1. AgF (P6_3/mmc, no. 194), +1.2% (0001) biaxial strain: GGA-PBEsol minimum optical phonon frequency ω_min at the Γ point (imaginary modes negative) 50.16 cm⁻¹
2. CdPb2Se3 (P-3m1, no. 164), fixed MgPb2Se3 cell: HISS+SOC calculated direct gap Eg,dir 0.745 eV
3. Cs3Li3P2 (R-3m), on the lattice of Cs3Li3As2: HSE06 minimum optical phonon frequency ω_min at the Γ point (imaginary modes negative) 27.21 cm⁻¹
4. LiYPtSi (F-43m, no. 216): LDA V/N 15.9 Å3/atom
5. MnPd (P4/mmm, no. 123): GGA-PBEsol unit-cell parameter a 2.771 Å, lattice parameter c 3.629 Å, theoretical density 9.612 g/cm^3, avg. NN distance rNN 2.671 Å [experiment: a = 2.877, c = 3.585 Å (diffraction)]
6. Cs4TlBr5 (I4, no. 79): HLE16 (remark: doubtful) electron effective mass 1.02 mₑ
7. LaPtSbO6 (P312, no. 149), -0.8% (0001) biaxial strain: r²SCAN (remark: without LO-TO splitting) highest-frequency Γ mode without LO–TO splitting 683 cm⁻¹
8. Ge4S2SeTe (Cm, no. 8), at a pressure of 0.5 GPa: LDA (remark: doubtful: the gap is so narrow that the bands may be crossed or inverted) calculated direct gap Eg,dir 0.103 eV